DFT results

## VNb2CN2 (space group P3m1)
GGA-PBEsol results
resistivity times mean free path, ρλ (along c): 31.23 10⁻¹⁶ Ω m²

## H4SnN2F2 (space group C2/m), +2.25% shear strain between [001] and [010]
r2SCAN+D3(BJ) results
remark: doubtful
hole mass (harmonic mean over directions): 0.980 m_e

## monoclinic TaPb₂LaO₆ (space group C2/m), -1.2% biaxial strain parallel to (001)
GGA-PBEsol results
hole mass (harmonic mean over directions): 0.835 m_e
energy relative to the unstrained cell: 2.110 meV/atom
mean in-plane stress, positive in tension: -1.769 GPa

## cubic VCa₃S₄ (space group Pm3̄m)
GGA-PBEsol results
energy of formation: -1.73 eV per atom

## Sr2TiNbO6 (space group P4/mmm)
r²SCAN results
density of states within about 0.2 eV of the Fermi level: 0.199 states/eV per atom

## Hf2Ni3Si4 (space group Cmce), +1% biaxial strain in the (001) plane
GGA-PBE results
longest distance from Si to its first shell of neighbours: 2.830 Å
strain normal to the (001) plane: -0.697 %

## tetragonal Ni₆PtMn (space group P4/mmm)
GGA-PBE results
density of states within about 0.2 eV of the Fermi level: 1.469 states/eV per atom
spin polarisation near the Fermi level: -48.70 %
largest spin moment on one atom: 3.321 μB

## rhombohedral In₂Sc₂YN₅ (space group R3m)
r²SCAN results
volume: 12.5 Å³ per atom

## InBi (space group P4/nmm), +2.4% uniaxial strain along [001]
GGA-PBEsol results
volume: 29.5 Å³ per atom
experimental value: unstrained InBi (P4/nmm): volume = 29.88 Å³/atom (diffraction)

## Cd2SeTe (space group Pmn21)
GGA-PBEsol results
lowest optical phonon at the zone centre (negative if imaginary): 26.12 cm⁻¹

## orthorhombic Ga₂Tl₂SeTe₃ (space group Pma2)
HSE results
remark: doubtful: it includes the strain energy of another functional's geometry
energy relative to the Fmm2 order: 1.249 meV/atom

## GeBi3SbTe7 (space group P3m1)
LDA results
hole mass (harmonic mean over directions): 0.142 m_e

## Sc4Mn7Al (space group P-3m1), -1% uniaxial strain along [11-20]
GGA-PBEsol results
volume: 13.7 Å³ per atom

## monoclinic BiCs₂SbO₄ (space group C2)
r²SCAN results
calculated smallest direct gap: 2.611 eV

## tetragonal Sn₃STe₂ (space group I4/mmm)
MACE-MPA-0 (machine-learned potential) results
energy of formation: -0.31 eV per atom

## Co2PtAl4 (space group Cm)
GGA-PBEsol results
density of states within about 0.2 eV of the Fermi level: 0.547 states/eV per atom
spin polarisation near the Fermi level: -15.87 %
largest spin moment on one atom: 0.440 μB

## rhombohedral TlYO₃ (space group R32)
AM05 results
mean electron mass: 0.26 electron masses

## tetragonal Ga₄P₃As (space group P4̄m2), -2.4% biaxial strain parallel to (001)
HSE06@PBE results
calculated band gap: 1.74 eV
experimental value: GaP0.75As0.25 (alloy, F-43m): band gap = 2.12 eV (300 K, indirect, single-crystal epitaxial film, optical measurement)

## trigonal TiSSe (space group P3̄m1), same cell size and shape as MoSSe
PBE+D3(BJ) results
density of states at the Fermi level: 0.408 states/eV per atom

## tetragonal CoLa₂O₄ (space group I4/mmm), +1.2% biaxial strain parallel to (001)
SevenNet-l3i5 (machine-learned potential) results
volume: 14.1 Å³ per atom
experimental value: unstrained CoLa2O4 (Cmce): volume = 13.50 Å³/atom (diffraction)

## trigonal NiCoMn (space group P3m1), (0001) biaxial strain, ε∥ = +3%, ε⊥ = 0
MEAM (force field) results
energy relative to the unstrained cell: 24.28 meV/atom
mean in-plane stress, positive in tension: 10.50 GPa

## trigonal GaInP₂ (space group P3m1)
PET-MAD-S 1.6 (machine-learned potential) results
shear modulus (Hill average): 38.16 GPa
Young's modulus (Hill average): 97.09 GPa
elastic constant C11: 123.3 GPa
elastic constant C12: 49.86 GPa
elastic constant C13: 33.64 GPa
elastic constant C33: 158.8 GPa

## rock salt CsI, +1.5% biaxial strain parallel to (001)
PBE+D3(BJ) results
lowest optical phonon at the zone centre (negative if imaginary): 57.26 cm⁻¹

## As2SeTe2, sheet, on the lattice of Sb2SeTe2
HSEsol results
calculated band gap: 0.49 eV